Computed values

crystal  space group  case  theory  remark  result  experiment
ordered In0.2Al0.8P  R3m  (0001) biaxial strain, ε = +1%  PET-OMAD-S (machine-learned potential)  -  energy relative to the unstrained cell 2.198 meV/atom; mean in-plane stress, positive in tension 1.613 GPa  -
epsilon-Ag3Sn  Pmmn  +0.75% uniaxial deformation along [010]  TM  -  volume 18.2 Å³ per atom  unstrained Ag3Sn (Pmmn): volume = 18.49 Å³/atom (diffraction)
KNaOsO4  I-4  -  GGA-PBEsol  -  elastic constant C33 25.91 GPa; elastic constant C44 4.71 GPa; Poisson's ratio (Hill average) 0.336; longitudinal speed of sound in a polycrystal 2.614 km/s; transverse speed of sound in a polycrystal 1.300 km/s; elastic Debye temperature 161.6 K  -
ordered In0.4Ga0.4Al0.2P  Imm2  -  GFN1-xTB (tight binding)  -  energy of mixing from Ga4AlP5 and In4AlP5 in the Imm2 structure -95.11 meV/atom  -
Ca2SnTe3  Immm  -  HSEsol  -  calculated band gap 1.45 eV  -
MoIr  P4/mmm  -  optB88-vdW  -  density of states within about 0.2 eV of the Fermi level 0.536 states/eV per atom; mean Fermi velocity 7.259 10⁵ m/s  -
Rb3K3OS2  Fmm2  -  r²SCAN  -  lowest optical phonon at the zone centre (negative if imaginary) -45.07 cm⁻¹; mean electronic relative permittivity 3.543; long-wavelength refractive index (mean over directions) 1.882  -
LuCo  P2_1/m  -  r²SCAN  -  volume 18.4 Å³ per atom  -
AgPt5  C2/m  -  r2SCAN+SOC  -  volume 15.5 Å³ per atom  -
RbKPdCl4  Pmmm  -  vdW-DF2  -  volume 31.8 Å³ per atom  -
TlIn3H4Te4  P1  -  HSE06+D3(BJ)  doubtful: the result may have an error that comes from the set-up or the analysis  lowest optical phonon at the zone centre (negative if imaginary) -68.17 cm⁻¹  -
Mo2RuAg  P4mm  -  r²SCAN  -  resistivity times mean free path, ρλ (in the basal plane) 10.98 10⁻¹⁶ Ω m²; resistivity times mean free path, ρλ (along c) 16.25 10⁻¹⁶ Ω m²  -
B5N2As3  R3m  -  GGA-PBEsol  -  calculated band gap 0.00 eV  -
Zr2InAs  R3m  -  mBEEF  -  volume 22.1 Å³ per atom  -
Mg4TiSiO8  F-43m  -  rigid-ion Morse (force field)  -  volume 10.3 Å³ per atom  -
IrPtNiSi3  R3m  -  GGA-PBEsol  -  formation energy -0.45 eV per atom  -
ordered CdS0.25Te0.75  P3m1  -  GGA-PBEsol  without LO-TO splitting  highest zone-center phonon frequency 266 cm⁻¹  -
PdNiGa2  P4/mmm  -  r²SCAN  -  volume 13.2 Å³ per atom  -
CoAgTe4  P2/m  at 0.5 gigapascals  HISS  -  density of states within about 0.2 eV of the Fermi level 0.255 states/eV per atom  -
YCrF6  Fm-3m  -  r²SCAN  -  largest spin moment on one atom 2.546 μB  -
Cs2Rb2AuI3  Cmmm  -  WC  doubtful  mean electron effective mass 0.83 electron masses  -
SnPtS4  P-3m1  -  r2SCAN+D3(BJ)  -  mean electron effective mass 0.45 electron masses  -
ordered Sn2.5Si0.5C  R3m  -  PET-OMat-S (machine-learned potential)  -  formation energy 0.60 eV per atom  -
SrLaPdIn  F-43m  -  r2SCAN+SOC  -  formation energy -0.53 eV per atom  -
AuInSn  P4/nmm  -  PET-OMAD-S (machine-learned potential)  -  volume 22.5 Å³ per atom  -
MgZrCd  P4/nmm  -  AM05  -  formation energy -0.15 eV per atom  -
Ta2Nb2CN  P3m1  -  r²SCAN  -  lowest optical phonon at the zone centre (negative if imaginary) 73.13 cm⁻¹  -
Ta4CuAl3  P3m1  -  r2SCAN+SOC  -  formation energy 0.02 eV per atom  -
alpha-PbO2-type GeO2  Pbcn  [010], [100] shear strain component = +3%  TPSSh  -  calculated smallest direct gap 3.307 eV  unstrained GeO2 (rutile, P42/mnm): band gap = 4.68 eV
Tl2HgSiSe4  I-42m  (100) biaxial strain, ε = +3%  GGA-PBEsol  without LO-TO splitting  highest zone-center phonon frequency 384 cm⁻¹  -
NbMo5PtCu  Pmm2  -  HSE12s+SOC  -  calculated band gap 0.00 eV  -
SnSi5C6  P3m1  -  PET-OMAD-S (machine-learned potential)  without LO-TO splitting  highest zone-center phonon frequency 903 cm⁻¹  -